First-principles data

Calculations on FeF3 (Immm) with r2SCAN+U yield a heat of formation of -2.3 eV per atom. As measured, FeF3 (D0_12, R-3c) has a formation enthalpy of -1041.8 kJ/mol (298 K).

Calculations on KAg3Se2 (C2/m) with r2SCAN+rVV10 yield a heat of formation of -0.5 eV per atom.

Calculations on orthorhombic BiAuSeCl₂ (Cmcm, orthorhombic) with r2SCAN+D3 yield a heat of formation of -0.7 eV per atom.

Calculations on TiWC2 (I41/amd) with r2SCAN yield a heat of formation of -0.5 eV per atom.

With r2SCAN+rVV10, we obtain for orthorhombic indium(III) telluride (In₂Te₃) (Imm2, orthorhombic) a heat of formation of -0.4 eV per atom. When In2Te3 (F-43m) is measured, the formation enthalpy is -47 kcal/mol (298 K).

With PBE, we obtain for orthorhombic FeSbF₈ (Cmme, orthorhombic) a heat of formation of -2.2 eV per atom.

Calculations on hexagonal RbTl₃ (P6₃/mmc, hexagonal) with r2SCAN yield a heat of formation of -0.1 eV per atom.

With r2SCAN, we obtain for BaMg4SiP2 (P4/mmm) a heat of formation of -0.7 eV per atom.

Calculations on rhombohedral sodium bismuth sulfide (NaBiS₂) (R3̄m, rhombohedral) with r2SCAN yield a heat of formation of -0.9 eV per atom.

With r2SCAN, we obtain for tetragonal SrBe₅N₄ (I4̄, tetragonal) a heat of formation of -1.1 eV per atom.

With PBE, we obtain for monoclinic AgAlSi₂S₆ (Cc, monoclinic) a heat of formation of -0.7 eV per atom.

With r2SCAN+U, we obtain for orthorhombic Cr₂F₇ (Imma, orthorhombic) a heat of formation of -2.8 eV per atom.

Calculations on PtCu3 (Pm-3m) with PBE yield a heat of formation of -0.1 eV per atom. When it is measured, the formation enthalpy is -43.2 kJ/mol.

Calculations on monoclinic Mg₂HF₃ (C2/m, monoclinic) with HSE06 yield a heat of formation of -2.8 eV per atom.

Calculations on orthorhombic AgCoTiS₄ (Imma, orthorhombic) with r2SCAN yield a heat of formation of -0.8 eV per atom.

With r2SCAN+rVV10, we obtain for orthorhombic gadolinium hydroxide (Gd(OH)₃) (Cmcm, orthorhombic) a heat of formation of -2.0 eV per atom.